Compound & Symmetry & Case & Method & Remark & Result & expt. \\
\hline
GeHfO4 & #216 & - & r2SCAN+D3(BJ)-ATM & - & theoretical Eg 5.19 eV & - \\
BaCaF4 & R-3m & - & PBE & - & average volume per atom 17.3 A^3/atom & - \\
MgZn2O3 & #164 & +4.5% biaxial strain parallel to (0001) & SevenNet-0 (machine-learned potential) & - & average volume per atom 10.5 A^3/atom & - \\
In2GaAlO6 & #8 & - & MACE-MPA-0 (machine-learned potential) & - & Voigt–Reuss–Hill shear modulus 40.79 GPa; Young's modulus (Voigt–Reuss–Hill average) 107.8 GPa & - \\
In2GaAl2P5 & #160 & +3.6% uniaxial deformation along [1-100] & PBEsol & without LO-TO splitting & highest phonon wavenumber at q = 0 (without LO–TO splitting) 446 cm⁻¹ & - \\
Ag2Te & #64 & - & MACE-MPA-0 (machine-learned potential) & - & average volume per atom 24.6 A^3/atom & Ag2Te (P21/c): volume 22.56 Å³/atom (297 K, diffraction) \\
Ti2MoFe & P2/m & - & PBEsol & - & enthalpy of formation -0.09 eV per atom & - \\
WS2 & - & isolated sheet, under an in-plane biaxial strain of +2.4% & LDA & - & energy relative to the unstrained structure 18.33 meV per atom; avg. in-plane σ2D (tension > 0) 4.205 N/m & - \\
ordered Cs0.5Rb0.5I & #123 & - & PBEsol & - & lowest ω_opt(Γ) (< 0 if imaginary) 36.13 cm⁻¹; average high-frequency dielectric constant 3.428; static refractive index n(0) averaged over directions 1.851; Δn (ne − no) 0.000 & - \\
WC-type NbN & - & - & PET-OMAD-S (machine-learned potential) & - & total energy with respect to the NaCl-type structure -167.6 meV per atom & - \\
4Hb-TaSe2 & #194 & - & PBE+D3(BJ) & - & average volume per atom 20.9 A^3/atom & volume 21.67 Å³/atom (diffraction) \\
h-BaTiO3 & - & -2% uniaxial deformation along [1-100] & rigid-ion Morse (force field) & - & energy relative to the unstrained structure 3.468 meV per atom; longitudinal stress in uniaxial tension (+) or compression (−) -4.222 GPa & - \\
ordered W0.5Mo0.5 & #65 & (010) in-plane biaxial strain of +2%, no out-of-plane cell relaxation & EAM (force field) & - & lowest ω_opt(Γ) (< 0 if imaginary) 138.9 cm⁻¹ & - \\
Sb2SSeI2 & Pmn21 & -2.4% uniaxial strain along [010] & MACE-MPA-0+D3(BJ) (machine-learned potential) & - & energy relative to the unstrained structure 1.536 meV per atom; longitudinal stress in uniaxial tension (+) or compression (−) -0.653 GPa & - \\
MnGa4 & #229 & -2% uniaxial deformation along [110] & PBE & - & largest atomic spin magnetic moment 1.173 Bohr magnetons; energy relative to the unstrained structure 3.341 meV per atom; longitudinal stress in uniaxial tension (+) or compression (−) -3.068 GPa & MnGa4 (Im-3m): ordered moment 0.8 μB (for Mn, at 1.5 K, by neutron powder diffraction, on a polycrystal) \\
Al4TeSeP2 & Fmm2 & at 1.5 GPa & PBE & - & theoretical Eg 0.00 eV & - \\
MgZnO2 & P-4m2 & -1.2% biaxial strain in the (001) plane & PBEsol & - & CBM effective mass 0.26 m0 & - \\
ordered Sn0.5Ge0.5O2 & #13 & -2% biaxial strain parallel to (001) & PBE & - & harmonic average of the effective mass of holes over crystal directions 2.140 m0; energy relative to the unstrained structure 9.690 meV per atom; direction-averaged in-plane stress σip (positive for tension) -7.121 GPa & - \\
HfZr3WC5 & #160 & uniaxial ε_[11-20] = +3%, ε⊥ = 0 & PET-OMAD-S (machine-learned potential) & - & energy relative to the unstrained structure 14.35 meV per atom; longitudinal stress in uniaxial tension (+) or compression (−) 12.45 GPa & - \\
Mg4S2SeTe & #156 & - & HSE06@PBE & - & theoretical min. direct gap 2.062 eV & - \\
HfTa2Nb3C6 & #8 & - & PET-MAD-S 1.6 (machine-learned potential) & without LO-TO splitting & highest phonon wavenumber at q = 0 (without LO–TO splitting) 647 cm⁻¹ & - \\
Ga2Al2AsP3 & #42 & - & r2SCAN+D3(BJ) & - & theoretical min. direct gap 1.919 eV & - \\
2H-SiC & P63mc & -2% biaxial strain in the (0001) plane & PET-OMAD-S (machine-learned potential) & - & average volume per atom 10.0 A^3/atom & unstrained SiC (P63mc): volume 10.34 Å³/atom (diffraction) \\
ZrBr4 & P2/c & +1.5% biaxial strain in the (001) plane & rev-vdW-DF2 & - & average volume per atom 33.2 A^3/atom & - \\
C14 NbMn2 & - & - & PBE & - & density of electronic states g(E) within roughly 0.4 eV on either side of the Fermi level 1.435 states/eV per atom & - \\
tetragonal Mn2Sb & P4/nmm & - & PBE & - & average volume per atom 16.4 A^3/atom & volume 18.17 Å³/atom (diffraction) \\
ZrSiO4 & #47 & pressure: 5 GPa & MACE-MPA-0 (machine-learned potential) & - & average volume per atom 10.6 A^3/atom & ZrSiO4 (I41/amd) at ambient pressure: volume 10.94 Å³/atom (diffraction) \\
cubic CdF2 & - & pressure: 4 GPa & rSCAN & - & CBM effective mass 0.39 m0 & CdF2 (Fm-3m) at ambient pressure: electron mass 0.4 m_e \\
InGaNSb & #160 & +2.4% biaxial strain parallel to (10-10) & SCAN & - & density of electronic states g(E) within roughly 0.2 eV on either side of the Fermi level 0.242 states/eV per atom & - \\
Pb2SbNbTe6 & #164 & - & PBEsol & - & theoretical Eg 0.00 eV & - \\
PbZnSe2 & #187 & - & rev-vdW-DF2 & - & average volume per atom 31.1 A^3/atom & - \\
ZrCo6Ge6 & #191 & -0.8% biaxial strain parallel to (11-20) & PET-OMAD-S (machine-learned potential) & - & energy relative to the unstrained structure 2.045 meV per atom; direction-averaged in-plane stress σip (positive for tension) -3.247 GPa & - \\